Simulation summary

At the PET-OMat-S (machine-learned potential) level, Pd$_2$W$_3$V (No. 99) shows a Hill-averaged shear modulus G$_H$ of 53.20 GPa, a Young's modulus (Voigt–Reuss–Hill average) of 148.0 GPa, an enthalpy of mixing ΔH$_{mix}$ from the P4/nmm end members V$_2$Pd and W$_2$Pd of 21.90 meV atom⁻¹, a ν (Hill average) of 0.391, a longitudinal sound velocity v$_l$ (polycrystalline) of 4.508 km s⁻¹ and a polycrystalline transverse sound velocity of 1.904 km s⁻¹.
According to r²SCAN+D3(BJ), Ti substituting for Ta (site 1 of 2) in 6R-TaS2 (R3m) (1 in 8) has a substitution energy E$_{sub}$ of -1.1 eV.
At the hybrid DFT (HSE06) level, a selenium dopant on a phosphorus site (SeP) (site 3 of 3) in Ga$_6$P$_5$As (No. 115) (1 of 20 replaced) (remark: doubtful: it includes the strain energy of another functional's geometry) shows a substitution energy E$_{sub}$ of 1.0 eV.
At the rMS-RPBEl level, a two-dimensional (2D) nanosheet of discandium trisulfide (No. 164) (2 monolayers) shows an electron affinity χ of 4.8 eV.
At the HSE12s level, Pb$_2$AlTi$_5$ (No. 140) shows a density of states within about 0.4 eV of the Fermi energy of 0.765 states/eV per atom.
According to rMS-RPBEl, a (110)-oriented InMgLi$_2$ surface (No. 225) (7.0 Å slab) (remark: doubtful: it includes the strain energy of another functional's geometry) has a γ$_{surf}$ of 0.7 J/m².
According to r²SCAN+D3(BJ)-ATM, a cadmium dopant on a lithium site (CdLi) (site 3 of 3) in NbLi$_2$O$_3$ (No. 12) (1 of 12 replaced) has a calculated width of the largest electronic gap close to E$_F$ of 2.191 eV and a calculated HOMO-LUMO gap of 0.000 eV.
According to DFT (r2SCAN), a (110)-oriented Zn$_4$AuCa$_5$ surface (No. 123) (7.6 Å slab) has a work function φ of 3.0 eV.
At the DFT (r2SCAN) level, a neutral bismuth vacancy defect (VBi) in BiFeO$_4$ (No. 109) (36-atom simulation cell, with respect to the elemental phases) (remark: doubtful: two programs disagree under PBEsol) shows an E$_f$ of 5.8 eV.
According to hybrid DFT (HSE06), the (110) surface of Pb4SSe2Te (P4/mmm) (9.2 Å film) has a calculated energy band gap of 0.9 eV.
In experiments on ZrO2 (P21/c), the volume is 11.74 Å³/atom (diffraction). At the DFT (PBEsol) level, orthorhombic-II zirconium(IV) oxide shows a mean atomic volume of 10 Å^3/atom.
At the hybrid DFT (HSE06) level, the (100) surface plane of orthorhombic BaNiO₂ (No. 63) (t_film = 8.4 Å) shows an electron affinity χ of 3.1 eV.